At the r2SCANh level, CuVS3 (copper vanadium sulfide) [Pnma, orthorhombic] shows a computed direct band gap of 0.80 eV, a mass density of 3.88 g/cm^3 and an E_compound − E_competing phases of 131 meV/atom. At the DFT-HSE06 level, Aurivillius-phase Bi2W2O9 [Pbcn, orthorhombic] shows a computed direct band gap of 3.64 eV. At the DFT-HSE06 level, ZnH2 [I-42d] shows a computed direct band gap of 5.69 eV. At the DFT-HSE06 level, Na4Cu6Mg2As4S13 [I-42m, tetragonal] shows a computed direct band gap of 2.46 eV, a mass density of 3.14 g/cm^3 and an E_compound − E_competing phases of 44 meV/atom. According to DFT-HSE06, cubic Cs2AgSbBr6 has a computed direct band gap of 2.66 eV and a computed energy gap including spin-orbit interaction of 1.44 eV. Measurements on it find a band gap of 1.64 eV (double perovskite, indirect). According to DFT-HSE06, Sr2CaMoO6 [P21/c] has a computed direct band gap of 3.83 eV and a computed energy gap including spin-orbit interaction of 3.78 eV. Experimentally, it has an optical gap of 2.7 eV (at room temperature, from the onset of optical absorption) and a band gap of 2.7 eV (powder, diffuse reflectance). At the DFT-HSE06 level, NiTiF8 (nickel titanium fluoride) [C2/c, monoclinic] shows a computed direct band gap of 3.56 eV. According to DFT-HSE06, Mg9Ni6Ga4O21 (magnesium nickel gallium oxide) [Cm, monoclinic] has a computed direct band gap of 4.01 eV, a mass density of 5.13 g/cm^3 and an E_compound − E_competing phases of 35 meV/atom. At the DFT-HSE06 level, Ba2WO2N2 [P2_1/c, monoclinic] shows a computed direct band gap of 4.12 eV and a computed energy gap including spin-orbit interaction of 4.09 eV. According to DFT-HSE06, In2Ga4Al2SbAs7 [Pm, monoclinic] has a computed direct band gap of 1.19 eV. At the r2SCAN+U level, CsNi3FeO8 (cesium nickel iron oxide) [R-3m, rhombohedral] shows a computed direct band gap of 0.61 eV. According to DFT-HSE06, Sr2CaSbBO3 [P6_3/mmc, hexagonal] has a computed direct band gap of 3.07 eV and a computed energy gap including spin-orbit interaction of 2.82 eV.